| Compound | Symmetry | System | Theory | Result | measured |
|---|---|---|---|---|---|
| W3TeO12 | P1, No. 1 | - | DFT-r2SCAN | net magnetic moment μ 0.0 μB per atom | - |
| CaGeN2 | P2_12_12_1, No. 19 | - | r2SCANh | net magnetic moment μ 0.0 μB per atom | - |
| Zr8Ga4CN3(10-11) surface | P-3m1, No. 164 | - | DFT-r2SCAN | specific surface energy 1.8 J/m² | - |
| InGaGeS(101) surface | I2_12_12_1, No. 24 | - | DFT-r2SCAN | specific surface energy 0.6 J/m² | - |
| MgGaAlO4 | P4122 | - | DFT-r2SCAN | net magnetic moment μ 0.0 μB per atom | - |
| Ti4VSi3 | P-31m, No. 162 | - | DFT-r2SCAN | shear elastic modulus 101 GPa; Young's modulus E 250 GPa | - |
| YSeS | Immm, No. 71 | - | DFT-HSE06 | calculated Eg 1.2 eV | - |
| Y2Co2Al | Immm, No. 71 | - | vdW-DF-cx | calculated Eg 0.0 eV | - |
| perovskite BaSnO3 | - | - | PBE0 | net magnetic moment μ 0.0 μB per atom | - |
| NbMoSi4 | P2, No. 3 | - | DFT-r2SCAN | theoretical density 5.99 g/cc; ΔE vs. competing phases 29 meV atom⁻¹; cohesive energy Ec 5.60 eV per atom; N(EF) 0.28 per eV per atom | - |
| AgGe2SbTe4 | Pm, No. 6 | - | DFT-r2SCAN | theoretical density 6.48 g/cc; ΔE vs. competing phases 42 meV atom⁻¹; cohesive energy Ec 2.84 eV per atom; N(EF) 0.04 per eV per atom | - |
| MgZr2N3(010) surface | Pnma, No. 62 | slab: large | RPBE | RPBE adsorption energy of NH3 -0.46 eV | - |
| Sc6TeSe3 | P2_1/m, No. 11 | - | DFT-r2SCAN | theoretical density 4.71 g/cc; ΔE vs. competing phases 89 meV atom⁻¹; cohesive energy Ec 4.69 eV per atom; N(EF) 0.47 per eV per atom | - |
| kesterite Ag2ZnGeS4 | I-4 | - | DFT-HSE06 | calculated Eg 2.2 eV | Ag2ZnGeS4 (tetragonal, I-42m): band gap = 2.5 eV |
| NaH8BC4O4 | C2/c, No. 15 | - | r2SCAN+rVV10 | shear elastic modulus 7 GPa; Young's modulus E 19 GPa | - |
| YFeAl4 | P21/m | - | DFT-r2SCAN | theoretical density 4.02 g/cc; ΔE vs. competing phases 98 meV atom⁻¹; cohesive energy Ec 4.20 eV per atom; N(EF) 0.33 per eV per atom | - |
| TiFe6Ge6 | P6/mmm | - | DFT-r2SCAN | cell volume per atom 14 Å3/atom | volume = 13.37 Å³/atom (diffraction) |
| LaNbO4 | P2_1/c, No. 14 | - | DFT-HSE06 | calculated Eg 4.9 eV | LaNbO4 (C2/c): optical gap = 4.35 eV (from a fit that allows for excitons, at an unstated temperature, by diffuse reflectance, on a powder) |
| InGaAsP | R3m, No. 160 | - | DFT-r2SCAN | cell volume per atom 24 Å3/atom | - |
| Zn2VN3 | Cmc2_1, No. 36 | - | DFT-r2SCAN | ion-clamped dielectric constant (r²SCAN) 8.07 | - |
| Y6Pd2Zn | Immm, No. 71 | neutral Zn monovacancy (V_Zn) | DFT-r2SCAN | M_tot(with vacancy) − M_tot(pristine) 0.00 μ_B | - |
| Ga2SeS | Pnma, No. 62 | - | r2SCAN+D4 | calculated monolayer Eg,dir − Eg 0.09 eV; ionisation energy of a free-standing layer 6.22 eV; vacuum level offset ΔE_vac between the two sides of an isolated layer 0.00 eV; calculated ΔEg (free-standing 1L − bulk) 0.88 eV; total magnetic moment per area of an isolated single layer 0 μB per nm² | - |
| Be15NiO16 | P1 | - | DFT-r2SCAN | cell volume per atom 7 Å3/atom | - |
| Zr3TiPb2N2 | P3m1, No. 156 | - | DFT-r2SCAN | particle elongation (Gibbs–Wulff construction) 1.11; flatness of the equilibrium crystal shape 1; Wulff area ratio A_{hkl}/A_total for the dominant form 31 %; average surface energy γ_avg of the Wulff particle 1.28 J/m²; E_f of a 5 nm nanoparticle -0.903 eV per atom; Wadell sphericity of the Wulff polyhedron 0.95 | - |